Calculated properties

formula & symmetry & system & method & result & observed \\
\hline
LaYSi2Te6 & R3 & - & r2SCAN+rVV10 & net magnetization 0.00 Bohr magnetons per atom & - \\
LiAgPb2F6 & P21/c & - & HSE06 hybrid DFT & theoretical band gap 4.98 eV & - \\
Tl4TeO5 & P-1 & - & r2SCAN+rVV10 & average electron effective mass 0.37 m0 & - \\
Cs4RbGdSe4 & Pmmn & - & DFT (PBE) & max. atomic moment 6.93 μ_B; magnetization 0.16 T; energy advantage of parallel spin alignment over the best alternative arrangement 0.0 meV per magnetic atom & - \\
MoCoSi & Pnma & - & r2SCAN meta-GGA & elastic shear modulus 120 GPa; E 310 GPa & - \\
Zr4GeTe2 & I4/mcm & - & DFT (PBE) & density 7.22 g/cm3; decomposition energy (negative if stable) 79 meV/atom; energy of cohesion 5.53 eV/atom; DOS at the Fermi level 0.65 per eV per atom & - \\
RbNaAu & P4/nmm & - & r2SCAN meta-GGA & volume 34.0 Å^3/atom & - \\
Li2PSe3 & P-31m & - & DFT (PBE) & volume 20.8 Å^3/atom & - \\
TaW6Ge & P4/mmm & no spin & r2SCAN meta-GGA & ΔE_f 0.12 eV/atom & - \\
Ba2LuTaO6 & Fm-3m & temperature: 3200 & PET-MAD, by classical dynamics at 300 K & α_L(300 K) from MD with a universal MLIP 9.2 ×10⁻⁶ K⁻¹ & - \\
LiLaReO5 & C2/c & - & r2SCAN meta-GGA & theoretical smallest direct gap 0.71 eV & - \\
Ti3Nb6Se & Cmcm & - & r2SCAN+rVV10 & ΔE_f -0.24 eV/atom & - \\
emplectite (BiCuS2) & - & - & r2SCAN+D4 & density 6.46 g/cm3; decomposition energy (negative if stable) -4 meV/atom & density = 6.38 g/cm³ (emplectite) \\
Mn2PN4 & Fd-3m & - & r2SCAN meta-GGA & volume 8.7 Å^3/atom & - \\
Ag5Fe3Al2S10 & Pm & - & r2SCAN meta-GGA & density 4.28 g/cm3; decomposition energy (negative if stable) 23 meV/atom; energy of cohesion 3.86 eV/atom & - \\
Cu2As & P4/nmm & - & r2SCAN meta-GGA & theoretical band gap 0.00 eV & - \\
Hf2Fe3Co3Si4 & P6/mmm & - & r2SCAN meta-GGA & ΔE_f -0.51 eV/atom & - \\
Y2CI & P63/mmc & - & r2SCAN meta-GGA & bulk modulus K 72 GPa & - \\
Fe5Co8Ge3 & Pm-3m & - & r2SCAN meta-GGA & density 8.67 g/cm3; energy of cohesion 4.75 eV/atom; DOS at the Fermi level 0.186 per eV per atom & - \\
ReO2Cl3 & P-1 & - & r2SCAN+rVV10 & lattice energy 105.1 kJ/mol & - \\
layered Li2MnO3 & C2/m & - & r2SCAN+U & ΔE_f -2.20 eV/atom & formation enthalpy = -1230 kJ/mol (powder, quoted experimental value) \\
TiTc2O6 & P-31m & - & HSE06 hybrid DFT & theoretical band gap 2.38 eV & - \\
ThCr2Si2-type BaCo2As2 & I4/mmm & - & HSE06 hybrid DFT & theoretical band gap 0.00 eV & band gap = 0 eV (a metal, no gap) \\
NaLuO2 & I41/amd & - & r2SCAN meta-GGA & ΔE_f -3.05 eV/atom & - \\